With PET-OMat-S+D3(BJ) (machine-learned potential), we obtain for Ga2PAs (space group P3m1) (remark: without LO-TO splitting) a maximum zone-center phonon frequency (no LO-TO splitting) of 347 cm⁻¹.
With PBE+D3(BJ), we obtain for AlB3N3P (space group P3m1) (remark: without LO-TO splitting) a maximum zone-center phonon frequency (no LO-TO splitting) of 1090 cm⁻¹.
Calculations on SnSi3Se8 (space group Pmmm) with MACE-MPA-0 (machine-learned potential) (remark: without LO-TO splitting) yield a maximum zone-center phonon frequency (no LO-TO splitting) of 315 cm⁻¹.
With PET-OMat-S+D3(BJ) (machine-learned potential), we obtain for GaAlPSb (space group Pmm2) (remark: without LO-TO splitting) a maximum zone-center phonon frequency (no LO-TO splitting) of 404 cm⁻¹.
With GGA-PBEsol, we obtain for YZn (space group Pm-3m) (constrained to the YCu lattice) (remark: without LO-TO splitting) a maximum zone-center phonon frequency (no LO-TO splitting) of 171 cm⁻¹.
Calculations on TaSTe (space group F-43m) with r²SCAN (remark: without LO-TO splitting) yield a maximum zone-center phonon frequency (no LO-TO splitting) of 389 cm⁻¹.
Calculations on delta′-NbN (space group P63/mmc) with optB88-vdW (remark: without LO-TO splitting) yield a maximum zone-center phonon frequency (no LO-TO splitting) of 585 cm⁻¹.
Calculations on cubic LaAlO3 (space group Pm-3m) (under biaxial strain of -1% in the (111) plane) with GGA-PBEsol (remark: without LO-TO splitting) yield a maximum zone-center phonon frequency (no LO-TO splitting) of 699 cm⁻¹.
With GGA-PBEsol, we obtain for Al2AsSb (space group R3m) (+3.6% [0001]/[1-100] shear strain) (remark: without LO-TO splitting) a maximum zone-center phonon frequency (no LO-TO splitting) of 355 cm⁻¹.
Calculations on ZrSi (space group Cmmm) (on the lattice of TiSi) with GGA-PBEsol (remark: without LO-TO splitting) yield a maximum zone-center phonon frequency (no LO-TO splitting) of 445 cm⁻¹.
With PET-OMat-S (machine-learned potential), we obtain for LuScNi4O8 (space group C2/m) (remark: without LO-TO splitting) a maximum zone-center phonon frequency (no LO-TO splitting) of 623 cm⁻¹.
With PET-OMat-S (machine-learned potential), we obtain for Ca3ReH7 (space group P6_3/mmc) (remark: without LO-TO splitting) a maximum zone-center phonon frequency (no LO-TO splitting) of 1717 cm⁻¹.
With GGA-PBE, we obtain for TaAs (space group I4_1md) (under biaxial strain of -1.5% in the (001) plane) (remark: without LO-TO splitting) a maximum zone-center phonon frequency (no LO-TO splitting) of 257 cm⁻¹. Experimentally, unstrained TaAs (non-centrosymmetric body-centred tetragonal, I41md) has a highest zone-centre phonon of 260.9 cm⁻¹ (single crystal, 300 K, polarized Raman scattering).
With GGA-PBE, we obtain for layered hexagonal AlN (remark: without LO-TO splitting) a maximum zone-center phonon frequency (no LO-TO splitting) of 682 cm⁻¹. When AlN (F-43m) is measured, the highest zone-centre phonon is 646 cm⁻¹ (film, infrared spectroscopic ellipsometry).
Calculations on In3GaSe4 (space group P3m1) (-3% biaxial strain in the (0001) plane, other dimensions held) with PBE+D3(BJ) (remark: without LO-TO splitting) yield a maximum zone-center phonon frequency (no LO-TO splitting) of 271 cm⁻¹.
Calculations on Sb2Te3 (space group R-3m) (-3% biaxial strain in the (0001) plane) with PBE+D3(BJ) (remark: without LO-TO splitting) yield a maximum zone-center phonon frequency (no LO-TO splitting) of 178 cm⁻¹. Experimentally, unstrained Sb2Te3 (rhombohedral, R-3m) has a highest zone-centre phonon of 165 cm⁻¹ (Raman spectroscopy).
With PET-OMAD-S (machine-learned potential), we obtain for AlWN2 (space group P-6m2) (remark: without LO-TO splitting) a maximum zone-center phonon frequency (no LO-TO splitting) of 704 cm⁻¹.
Calculations on Ca2TiSnO6 (space group P4/mmm) with SevenNet-l3i5+D3(BJ) (machine-learned potential) (remark: without LO-TO splitting) yield a maximum zone-center phonon frequency (no LO-TO splitting) of 814 cm⁻¹.
With SevenNet-l3i5 (machine-learned potential), we obtain for Y2AlN3 (space group P-3m1) (at 3 GPa) (remark: without LO-TO splitting) a maximum zone-center phonon frequency (no LO-TO splitting) of 637 cm⁻¹.
With PET-OMat-S (machine-learned potential), we obtain for PbSrHf2O6 (space group P4/mmm) (at 3 GPa) (remark: without LO-TO splitting) a maximum zone-center phonon frequency (no LO-TO splitting) of 781 cm⁻¹.
Calculations on SrGa2 (space group P6/mmm) (-4.5% strain along [1-100], no Poisson relaxation) with r²SCAN (remark: without LO-TO splitting) yield a maximum zone-center phonon frequency (no LO-TO splitting) of 255 cm⁻¹.
Calculations on a 2D slab of As2Se3 (in-plane strain: +2.4%, biaxial) with r²SCAN (remark: doubtful: it relaxed to a cell whose proportions differ from the given one's by over 8%; without LO-TO splitting) yield a maximum zone-center phonon frequency (no LO-TO splitting) of 291 cm⁻¹.
With DFT-LDA, we obtain for LiInS2 (space group P3m1) (remark: without LO-TO splitting) a maximum zone-center phonon frequency (no LO-TO splitting) of 442 cm⁻¹. Measurements on LiInS2 (Pna21) find a highest zone-centre phonon of 400 cm⁻¹ (at room temperature, by infrared reflectivity, on a single crystal).
With r²SCAN, we obtain for NaSr2SiI (space group P4mm) (+6.75% shear strain between [100] and [001]) (remark: without LO-TO splitting) a maximum zone-center phonon frequency (no LO-TO splitting) of 275 cm⁻¹.